Calculated properties

According to MACE-MPA-0 (machine-learned potential), O5TiW [Pmn2_1, orthorhombic] has a mean atomic volume of 13.7 Å^3/atom.
According to PBE, clinopyroxene GeMgO3 [C2/c, monoclinic] has a mean atomic volume of 11.3 Å^3/atom. Experiment gives it a volume of 10.88 Å³/atom (293 K, diffraction).
According to PBEsol, CaO6Sn2Sr [I-42m, tetragonal] has a mean atomic volume of 12.9 Å^3/atom.
According to SevenNet-0 (machine-learned potential), xenotime-type O4PSc has a mean atomic volume of 10.8 Å^3/atom. As measured, it has a volume of 10.50 Å³/atom (diffraction).
According to r2SCAN, AlGaNP [Pmn2_1, orthorhombic] has a mean atomic volume of 15.2 Å^3/atom.
According to PBEsol, Fe2P-type GePt2 has a mean atomic volume of 15.2 Å^3/atom.
According to PET-MAD-S 1.6 (machine-learned potential), AlN3ScY [P3m1, trigonal] has a mean atomic volume of 11.4 Å^3/atom.
According to MACE-MPA-0 (machine-learned potential), ordered Mn3Si0.75Ge0.25 [Pm-3m, cubic] has a mean atomic volume of 11.1 Å^3/atom.
At the PBEsol level, PdPt3 [Pm-3m, cubic] shows a mean atomic volume of 14.9 Å^3/atom.
At the PBE level, CoFe [R-3m, rhombohedral] shows a mean atomic volume of 11.4 Å^3/atom. Measurements on CoFe (Pm-3m) find a volume of 11.66 Å³/atom (diffraction).
According to PBE, alpha-CsI3Pb [Pm-3m, cubic] has a mean atomic volume of 52.4 Å^3/atom. Measurements on CsI3Pb (Pnma) find a volume of 47.46 Å³/atom (295 K, diffraction).
According to PET-OMat-S (machine-learned potential), Al2AsInP2 [Imm2, orthorhombic] has a mean atomic volume of 23.4 Å^3/atom.
According to PW91, O2Si [Pna2_1, orthorhombic] has a mean atomic volume of 14.0 Å^3/atom. Measurements on O2Si (P3221) find a volume of 13.03 Å³/atom (diffraction).
At the PBEsol level, PdSn4 [Ccce] shows a mean atomic volume of 23.5 Å^3/atom. Experimentally, it has a volume of 23.55 Å³/atom (diffraction).
According to PBE, hcp Ni has a mean atomic volume of 10.8 Å^3/atom. Experiment gives Ni (Fm-3m) a volume of 10.94 Å³/atom (diffraction).
According to PET-OMat-S (machine-learned potential), LaY3Se4 [Pm-3m] has a mean atomic volume of 25.2 Å^3/atom.
At the PBE level, γ′-AlNi3 shows a mean atomic volume of 11.3 Å^3/atom.
At the MACE-MPA-0+D3(BJ) (machine-learned potential) level, ReVS3Te [Pmn21] shows a mean atomic volume of 19.1 Å^3/atom.
At the PET-MAD-S 1.6 (machine-learned potential) level, Hf2Ge3SiN8 [Pm] shows a mean atomic volume of 13.4 Å^3/atom.
At the LDA level, BaHfO6SrZr [Cm, monoclinic] shows a mean atomic volume of 13.7 Å^3/atom.
According to PBE+D3(BJ), HfSeTe [P3m1, trigonal] has a mean atomic volume of 26.4 Å^3/atom.
According to PET-OMat-S (machine-learned potential), AsGaInP [I2_12_12_1, orthorhombic] has a mean atomic volume of 25.0 Å^3/atom.
According to PET-OMAD-S+D3(BJ) (machine-learned potential), InSbSeTe2 [R3m, rhombohedral] has a mean atomic volume of 27.1 Å^3/atom.
At the PET-OMAD-S (machine-learned potential) level, ordered CdTe0.75Se0.25 [P-43m, cubic] shows a mean atomic volume of 32.7 Å^3/atom.